First-principles data

Calculations on the point defect Pd_Sb in rhombohedral SnSb2Te4 (#166) (site fraction 1/8) with r2SCAN+rVV10 yield a calculated largest Eg near the Fermi energy of 0.207 eV and a calculated energy separation between the highest filled and lowest empty states of 0.000 eV.
With HSE06, we obtain for V substituting for Sr in rock-salt SrO (Fm-3m) (1 in 16) (remark: doubtful) a calculated largest Eg near the Fermi energy of 2.622 eV. When undoped SrO (Fm-3m) is measured, the band gap is 5.77 eV.
With rVV10, we obtain for trigonal GaAlSeS (#156) a calculated largest Eg near the Fermi energy of 1.227 eV and a calculated energy separation between the highest filled and lowest empty states of 1.227 eV.
Calculations on the neutral point defect Va_Hf in monoclinic Hf2VSnS8 (#10) (calculated in a cell of 36 atoms) with HSE06+D3(BJ) yield a calculated largest Eg near the Fermi energy of 0.640 eV, a calculated energy separation between the highest filled and lowest empty states of 0.363 eV, a total magnetic moment per cell of 1 μ_B and a largest atomic spin magnetic moment of 0.501 μ_B.
With r²SCAN, we obtain for a neutral Zn vacancy (site 3 of 3) in Mg3Cd2Zn3O8 (Cm) (32-atom cell) a calculated largest Eg near the Fermi energy of 0.684 eV and a calculated energy separation between the highest filled and lowest empty states of 0.024 eV.
With r²SCAN, we obtain for tetragonal CsSr2Nb3O10 (#123) a calculated largest Eg near the Fermi energy of 1.970 eV and a calculated energy separation between the highest filled and lowest empty states of 1.970 eV.
With LDA, we obtain for the point defect Na_Ga in chalcopyrite AgGaSe2 (site fraction 1/10) a calculated largest Eg near the Fermi energy of 0.244 eV and a calculated energy separation between the highest filled and lowest empty states of 0.000 eV. As measured, undoped AgGaSe2 (I-42d) has a band gap of 1.79 eV.
With HSE06, we obtain for the point defect C_P in tetragonal ZrP2S6 (#84) (site fraction 1/8) a calculated largest Eg near the Fermi energy of 2.299 eV and a calculated energy separation between the highest filled and lowest empty states of 0.000 eV.
Calculations on kesterite-type Cu2ZnGeTe4 with HSE06 (remark: doubtful) yield a calculated largest Eg near the Fermi energy of 0.781 eV and a calculated energy separation between the highest filled and lowest empty states of 0.781 eV.
Calculations on tetragonal CuBO2 (#122) with HSE06 yield a calculated largest Eg near the Fermi energy of 2.902 eV and a calculated energy separation between the highest filled and lowest empty states of 2.902 eV.
With r2SCAN+D3(BJ)-ATM, we obtain for a vanadium substitutional on gallium in rock-salt GaN (#225) (site fraction 1/16) a calculated largest Eg near the Fermi energy of 1.063 eV. As measured, undoped GaN (hexagonal, P63mc) has a band gap of 3.4 eV.
With MS0, we obtain for the point defect Sn_Sb (site 4 of 6) in orthorhombic ordered In0.625Al0.375Sb (#38) (site fraction 1/16) a calculated largest Eg near the Fermi energy of 0.338 eV and a calculated energy separation between the highest filled and lowest empty states of 0.000 eV.
Calculations on Mg2CuGaS4 (I-42m) with HSE06 yield a calculated largest Eg near the Fermi energy of 2.978 eV and a calculated energy separation between the highest filled and lowest empty states of 2.978 eV.
Calculations on the point defect Al_Hg (site 2 of 2) in monoclinic MgCd3Hg2Te6 (#5) (site fraction 1/6) with TASK yield a calculated largest Eg near the Fermi energy of 1.493 eV and a calculated energy separation between the highest filled and lowest empty states of 0.000 eV.
Calculations on the point defect Ga_Cd (site 4 of 7) in rhombohedral Cd7ZnS7Te (#160) (site fraction 1/21) with HSE06 yield a calculated largest Eg near the Fermi energy of 0.462 eV and a calculated energy separation between the highest filled and lowest empty states of 0.000 eV.
Calculations on the point defect Ti_Sc in a sheet of ScI3 (site fraction 1/8) with r2SCAN+D3(BJ)-ATM (remark: doubtful) yield a calculated largest Eg near the Fermi energy of 0.983 eV.
Calculations on trigonal CdHgZnTe3 (#156) with DD-r2SCANH yield a calculated largest Eg near the Fermi energy of 1.003 eV and a calculated energy separation between the highest filled and lowest empty states of 1.003 eV.
Calculations on a neutral As-on-Sb antisite (next to 4 Ga) in Ga3AlAs2Sb2 (Pm) (32-atom cell) with MN15 yield a calculated largest Eg near the Fermi energy of 1.907 eV and a calculated energy separation between the highest filled and lowest empty states of 1.907 eV.
With HSE06, we obtain for tetragonal Ga2Se5 (#87) a calculated largest Eg near the Fermi energy of 2.325 eV and a calculated energy separation between the highest filled and lowest empty states of 2.325 eV.
Calculations on the point defect Nb_Si in cubic perovskite SrSiO3 (x_Nb = 7.14%) with HSE06 yield a calculated largest Eg near the Fermi energy of 2.796 eV, a calculated energy separation between the highest filled and lowest empty states of 1.799 eV, a total magnetic moment per cell of 1 μ_B and a largest atomic spin magnetic moment of 0.740 μ_B.
With r2SCAN+rVV10, we obtain for the point defect Se_O (next to 2 Sb and 1 Sc) in monoclinic ScSbO4 (#15) (site fraction 1/16) a calculated largest Eg near the Fermi energy of 2.508 eV and a calculated energy separation between the highest filled and lowest empty states of 2.508 eV.
With HSE06, we obtain for monoclinic ordered In0.6Ga0.4Sb (#8) a calculated largest Eg near the Fermi energy of 0.361 eV and a calculated energy separation between the highest filled and lowest empty states of 0.361 eV.
Calculations on the point defect Te_I in rhombohedral KICl2 (#166) (site fraction 1/7) with PBEsol yield a calculated largest Eg near the Fermi energy of 1.085 eV and a calculated energy separation between the highest filled and lowest empty states of 0.000 eV.
With HSE06, we obtain for the neutral point defect Vac_K in hexagonal KCuS (#194) (calculated in a cell of 24 atoms) a calculated largest Eg near the Fermi energy of 1.560 eV, a calculated energy separation between the highest filled and lowest empty states of 0.000 eV and a largest atomic spin magnetic moment of 0.066 μ_B.